Calculated properties

## CaBr4 in P-1
rVV10 results
calculated band gap: 1.8 eV

## MgNi$_3$Sc$_4$ in No. 229
HSE06 results
calculated band gap: 0.0 eV

## 2H-SiC in P63mc, +3% shear strain between [1-100] and [11-20]
HSE06 results
calculated band gap: 3.2 eV
experimental value: unstrained SiC (2H, P63mc): band gap 3.3 eV (indirect)

## Ra$_2$ZrTiO$_6$ in No. 225
PBEsol results
calculated band gap: 2.4 eV

## Nb$_6$Cr in No. 12, +1% strain along [100], no Poisson relaxation
HSE12s results
calculated band gap: 0.0 eV

## Fr2RbH3 in I4/mmm, -3% biaxial strain in the (100) plane, other dimensions held
HSEsol+SOC results
calculated band gap: 2.8 eV

## GaBNAs in No. 187, external pressure of 1.5 GPa
PBE0 results
calculated band gap: 0.9 eV

## Al$_2$PSb in No. 122
HSE06 results
calculated band gap: 1.8 eV

## Sr$_4$TeSe$_3$ in No. 166
HSE06 results
calculated band gap: 2.5 eV

## NbV$_2$Zn$_3$ in No. 12
LDA results
calculated band gap: 0.0 eV

## PtAu in No. 129, 2:2 superlattice
HSEsol results
calculated band gap: 0.0 eV
experimental value: Au0.5Pt0.5 (alloy): band gap 0 eV (metallic, no gap)

## 1T-HfS$_2$ in No. 164
r2SCAN+D3(BJ) results
calculated band gap: 1.4 eV
experimental value: band gap 2.01 eV (CdI2-type layered hexagonal, single crystal, 300 K, optical absorption)

## Hf$_2$Se$_3$S in No. 164
HSE06+D3(BJ) results
calculated band gap: 1.3 eV
experimental value: Hf2Se3S (alloy, P-3m1): band gap 1.35 eV (300 K, optical absorption edge)

## hexagonal-diamond Ge in P63/mmc, +3% shear strain between [0001] and [11-20]
B1WC results
remark: doubtful: the gap is so narrow that the bands may be crossed or inverted
calculated band gap: 0.1 eV

## MgCd$_3$S$_2$Se$_2$ in No. 42
B3PW91 results
calculated band gap: 2.5 eV

## Mn3AgN in P-4m2
PBEsol results
calculated band gap: 0.0 eV

## Sr4SbTe2Cl in I4/mmm
LDA results
calculated band gap: 1.0 eV

## In$_5$As$_3$Sb$_2$ in No. 160
HISS results
calculated band gap: 0.0 eV
experimental value: InAs0.6Sb0.4 (random alloy without CuPt ordering, F-43m): band gap 0.12 eV (film, 13 K, photoluminescence)

## Pb$_3$Hf$_2$O$_7$ in No. 139
r2SCAN results
calculated band gap: 2.5 eV

## BaSi2 in P4332, +1.5% uniaxial strain along [001], other dimensions held
evGW0@r2SCAN results
remark: doubtful
calculated band gap: 0.3 eV
experimental value: unstrained BaSi2 (Pnma): band gap 1.24 eV (diffuse reflectance)

## BaCd$_2$ in No. 191
HSE06 results
remark: doubtful: it relaxed to a cell whose proportions differ from the given one's by over 8%
calculated band gap: 0.0 eV

## CaBeAsH in No. 156, lattice parameters set to SrBeAsH values
GLLB-SC results
calculated band gap: 2.9 eV

## CaPt$_2$B$_2$C in No. 139, lattice parameters set to SrPt$_2$B$_2$C values
HSE06 results
calculated band gap: 0.0 eV

## MoSiB$_4$ in No. 191
WC results
calculated band gap: 0.0 eV